Formula  Symmetry  Case  Theory  Result  experimental value
spinel Ni3O4  -  double counting: fixed, kelvin: 600  PBEsol+DMFT at 600 K with no U on the anions and a fixed double counting, paramagnetic  charge gap of the paramagnetic DMFT solution 0.0 eV; mass enhancement m*/m from DFT+DMFT 1.7; DMFT Sommerfeld coefficient per mole of formula units 11.8 mJ/(mol K²); largest persistent on-site moment along one axis in the paramagnetic DMFT solution 0.4 Bohr magnetons; largest single-axis instantaneous local moment from dynamical mean-field theory 1.35 Bohr magnetons  -
Bi2GeTe4  No. 166  -  r2SCAN+D4  cell volume per atom 33 Å^3/atom  volume = 29.61 Å³/atom (diffraction)
Cs5AuSn4  P21  -  r²SCAN  ρ_calc 4.70 g/cm³; E_hull (compound itself excluded from the hull) 40 meV atom⁻¹; cohesive energy 2.36 eV per atom  -
YNbCo4Sn2  No. 141  -  r²SCAN  cell volume per atom 16 Å^3/atom  -
Na3NiO3  Cmc21  double counting: following, kelvin: 600  PBEsol+DMFT at 600 K with no U on the anions, paramagnetic  charge gap of the paramagnetic DMFT solution 0.8 eV; largest persistent on-site moment along one axis in the paramagnetic DMFT solution 2.2 Bohr magnetons; largest single-axis instantaneous local moment from dynamical mean-field theory 2.27 Bohr magnetons  -
Sr3Bi2Co2O9  No. 44  -  r²SCAN  heat of formation -1.9 eV per atom  -
CsMn2Cl6  No. 227  -  GGA-PBE  cell volume per atom 29 Å^3/atom  -
NaLiSe  No. 62  -  r²SCAN  cell volume per atom 19 Å^3/atom  -
LuCuSe2  P3m1  -  r²SCAN  ρ_calc 7.40 g/cm³; E_hull (compound itself excluded from the hull) 17 meV atom⁻¹; cohesive energy 4.67 eV per atom  LuCuSe2 (trigonal, P-3): density = 7.35 g/cm³ (X-ray)
Cs2Co2O5  No. 166  -  r2SCAN+rVV10  heat of formation -1.3 eV per atom  -
YTiTaO6  No. 7  -  r²SCAN  K_0 172 GPa  -
CaFeSi  No. 129  double counting: fixed, kelvin: 600  PBEsol+DMFT at 600 K with a fixed double counting, paramagnetic  charge gap of the paramagnetic DMFT solution 0.0 eV; mass enhancement m*/m from DFT+DMFT 1.8; DMFT Sommerfeld coefficient per mole of formula units 11.8 mJ/(mol K²); largest persistent on-site moment along one axis in the paramagnetic DMFT solution 0.8 Bohr magnetons; largest single-axis instantaneous local moment from dynamical mean-field theory 1.93 Bohr magnetons  -
Sm2SF4  No. 166  -  GGA-PBE  heat of formation -3.6 eV per atom  -
L12 FePd3  -  -  r²SCAN  G-modulus 73 GPa; Young's modulus E 195 GPa  -
LiBeBO3  No. 9  -  HSE  calculated energy gap 8.2 eV  -
YAlB2O6  C2/c  -  r²SCAN  cell volume per atom 9 Å^3/atom  -